Computed values

| Crystal | Symmetry | Case | observed | Method | Volume per atom [Å^3/atom] |
|---|---|---|---|---|---|
| ordered Cd0.25Hg0.75S | Pc, #7 | - | - | HSE06 | 26.0 |
| C5H7N3O3 | P21/c | at 2 GPa | C5H7N3O3 (P21/c) at ambient pressure: volume 9.51 Å³/atom (120 K, diffraction) | optB88-vdW | 8.2 |
| NiZnC4N4 | P42/mcm, #132 | at 6 GPa | - | PET-OMat-S (machine-learned potential) | 14.8 |
| C10H6As4O4 | Fmmm, #69 | +1.2% biaxial strain in the (001) plane | - | rVV10 | 15.2 |